Calculated properties

Within r²SCAN+D4, Sb substituting for Te in KTlTe2 (I4/mcm) (1 in 16) is found to have a calculated max. energy gap near EF of 0.221 eV and a calculated gap between the highest occupied and lowest unoccupied levels of 0.221 eV.
Within PBEsol+SOC, cotunnite HfO2 is found to have a calculated max. energy gap near EF of 3.219 eV and a calculated gap between the highest occupied and lowest unoccupied levels of 3.219 eV. When HfO2 (monoclinic, P21/c) is measured, the band gap is 5.7 eV.
Na2Ba2UO2S4 (P-1) was studied in SCAN0, where its calculated max. energy gap near EF equals 3.605 eV and its calculated gap between the highest occupied and lowest unoccupied levels equals 3.605 eV.
Within HSE06, Al substituting for Zn (site 1 of 2) in MgZn2Te3 (P21) (1 in 8) is found to have a calculated max. energy gap near EF of 2.239 eV and a calculated gap between the highest occupied and lowest unoccupied levels of 0.000 eV.
Within HSE06, a radium atom occupying a cesium lattice site in cubic CsK2Sb (1 in 8) is found to have a calculated max. energy gap near EF of 1.259 eV and a calculated gap between the highest occupied and lowest unoccupied levels of 0.000 eV. In experiments on CsK2Sb (cubic, AlCu2Mn type, Fm-3m), the band gap is 1.0 eV (p-type).
Within HSE06, a neutral Cd-on-Zn antisite (site 2 of 3) in CdZn3Te4 (P1) (32-atom cell) is found to have a calculated max. energy gap near EF of 1.946 eV and a calculated gap between the highest occupied and lowest unoccupied levels of 1.946 eV.
Nb substituting for Si in C40 CrSi2 (P6222) (1 in 18) was studied in HSE06, where its calculated max. energy gap near EF equals 0.353 eV and its calculated gap between the highest occupied and lowest unoccupied levels equals 0.000 eV. As measured, undoped CrSi2 (P6222) has a band gap of 0.34 eV (300 K, bulk sample).
A neutral oxygen vacancy (site 2 of 4) in BaCaSn2O6 (Pmn21) (40-atom cell) was studied in HISS (remark: doubtful), where its calculated max. energy gap near EF equals 2.257 eV.
W substituting for Sn in pyrite-type SnO2 (Pa-3) (1 in 8) was studied in HSE06 (remark: doubtful: the moment doesn't fit the electron count, so bands are partly filled on this k-mesh), where its calculated max. energy gap near EF equals 2.173 eV, its calculated gap between the highest occupied and lowest unoccupied levels equals 0.000 eV, its total spin moment per cell equals 1.75 Bohr magnetons and its highest spin magnetic moment among all atomic sites equals 1.376 Bohr magnetons. In the lab, undoped SnO2 (rutile, P42/mnm) shows a band gap of 3.5 eV.
CaCu2SiS4 (I-42m) was studied in LDA, where its calculated max. energy gap near EF equals 1.875 eV and its calculated gap between the highest occupied and lowest unoccupied levels equals 1.875 eV.
As substituting for S (site 3 of 3) in MgCdSSe (P3m1) (1 in 9) was studied in LDA (remark: doubtful), where its calculated max. energy gap near EF equals 0.839 eV.
Within HSE06, In5Al3P8 (Cm) is found to have a calculated max. energy gap near EF of 2.137 eV and a calculated gap between the highest occupied and lowest unoccupied levels of 2.137 eV.
A neutral arsenic vacancy in Cs2K2HgAs2 (R-3m) (28-atom cell) was studied in r2SCAN (remark: doubtful: the moment doesn't fit the electron count, so bands are partly filled on this k-mesh), where its calculated max. energy gap near EF equals 1.143 eV and its calculated gap between the highest occupied and lowest unoccupied levels equals 0.000 eV.
Within r²SCAN0, a lithium atom occupying a germanium lattice site in thortveitite-type Sc2Ge2O7 (C2/m) (25% Li) (remark: doubtful) is found to have a calculated max. energy gap near EF of 3.124 eV.
Ti substituting for Zn (site 2 of 3) in Zn3Mo2O9 (P21/m) (1 in 6) was studied in DD-RSH-CAM, where its calculated max. energy gap near EF equals 2.216 eV, its calculated gap between the highest occupied and lowest unoccupied levels equals 1.727 eV, its total spin moment per cell equals 2 Bohr magnetons and its highest spin magnetic moment among all atomic sites equals 0.725 Bohr magnetons.
Within HSE06, InAl5AsSb5 (P3m1) is found to have a calculated max. energy gap near EF of 1.192 eV and a calculated gap between the highest occupied and lowest unoccupied levels of 1.192 eV.
Within r²SCANh, an aluminum atom occupying a cadmium lattice site in CdCr2S4 (I41/amd) (1 in 4) (remark: doubtful: the moment doesn't fit the electron count, so bands are partly filled on this k-mesh) is found to have a calculated max. energy gap near EF of 1.415 eV, a calculated gap between the highest occupied and lowest unoccupied levels of 0.000 eV, a total spin moment per cell of 24.5 Bohr magnetons and a highest spin magnetic moment among all atomic sites of 3.187 Bohr magnetons. Measurements on undoped CdCr2S4 (Fd-3m) find an optical gap of 1.57 eV (optical absorption edge at room temperature).
A neutral Sn-on-Ti antisite in a sheet of SnTiO3 (30-atom cell) was studied in r2SCAN, where its calculated max. energy gap near EF equals 2.510 eV and its calculated gap between the highest occupied and lowest unoccupied levels equals 2.510 eV.
Within DD-RSH-CAM, InGeBr3 (P-1) is found to have a calculated max. energy gap near EF of 2.373 eV and a calculated gap between the highest occupied and lowest unoccupied levels of 2.373 eV.
Within PBEsol, Pb substituting for In (site 2 of 3) in In3Al3P5As (P1) (1 in 6) is found to have a calculated max. energy gap near EF of 0.270 eV and a calculated gap between the highest occupied and lowest unoccupied levels of 0.000 eV.
A nitrogen atom occupying an oxygen lattice site (site 1 of 3) in WO3 (Pbcm) (1 in 24) was studied in r²SCANh, where its calculated max. energy gap near EF equals 1.578 eV, its calculated gap between the highest occupied and lowest unoccupied levels equals 1.578 eV, its total spin moment per cell equals 1 Bohr magnetons and its highest spin magnetic moment among all atomic sites equals 0.571 Bohr magnetons. Experimentally, WO3 (P21/c) has a band gap of 2.8 eV (n-type).
Within HSE06, a neutral barium vacancy in Ba2Se3 (Cmc21) (30-atom cell) is found to have a calculated max. energy gap near EF of 1.970 eV and a calculated gap between the highest occupied and lowest unoccupied levels of 1.970 eV.
Within LDA, chalcopyrite CuBSe2 is found to have a calculated max. energy gap near EF of 1.387 eV and a calculated gap between the highest occupied and lowest unoccupied levels of 1.387 eV.
Within HSE06, MgZn5O6 (P-4m2) is found to have a calculated max. energy gap near EF of 2.728 eV and a calculated gap between the highest occupied and lowest unoccupied levels of 2.728 eV.
Within AK13, In substituting for Si in Cu2ZnSiSe4 (Pmn21) (1 in 4) is found to have a calculated max. energy gap near EF of 1.362 eV and a calculated gap between the highest occupied and lowest unoccupied levels of 0.000 eV. Experimentally, undoped Cu2ZnSiSe4 (orthorhombic, wurtzite-derived, Pmn21) has a band gap of 2.2 eV.
A scandium atom occupying a strontium lattice site in orthorhombic SrSnO3 (Pnma) (1 in 8) was studied in PBEsol, where its calculated max. energy gap near EF equals 1.942 eV and its calculated gap between the highest occupied and lowest unoccupied levels equals 0.000 eV. In experiments on undoped SrSnO3 (Pnma), the band gap is 3.9 eV (powder, 295 K, UV-Vis-NIR reflectance).
Ta substituting for Mo in SrMoO4 (P21/c) (1 in 4) was studied in HSE06, where its calculated max. energy gap near EF equals 2.775 eV, its calculated gap between the highest occupied and lowest unoccupied levels equals 2.527 eV, its total spin moment per cell equals 1 Bohr magnetons and its highest spin magnetic moment among all atomic sites equals 0.797 Bohr magnetons.
Within r2SCAN, Cl substituting for O (site 3 of 4) in LiSb3O8 (P21/c) (6.25% Cl) is found to have a calculated max. energy gap near EF of 1.306 eV and a calculated gap between the highest occupied and lowest unoccupied levels of 0.000 eV.
half-Heusler TiPtGe (F-43m) was studied in LAK, where its calculated max. energy gap near EF equals 1.184 eV and its calculated gap between the highest occupied and lowest unoccupied levels equals 1.184 eV.
A chlorine atom occupying an oxygen lattice site (site 3 of 3) in Y2ZrO5 (C2/c) (1 in 20) was studied in B1WC, where its calculated max. energy gap near EF equals 3.877 eV, its calculated gap between the highest occupied and lowest unoccupied levels equals 1.507 eV, its total spin moment per cell equals 1 Bohr magnetons and its highest spin magnetic moment among all atomic sites equals 0.288 Bohr magnetons.
SrMgZn2F8 (Cmmm) was studied in MVS, where its calculated max. energy gap near EF equals 5.940 eV and its calculated gap between the highest occupied and lowest unoccupied levels equals 5.940 eV.
Within LDA, a tellurium atom occupying a nitrogen lattice site in 3R beta-CuCNS (R3m) (1 in 13) is found to have a calculated max. energy gap near EF of 1.288 eV. In experiments on undoped CuCNS (beta, hexagonal (rhombohedral), R3m), the band gap is 3.6 eV (powder, UV-visible absorption).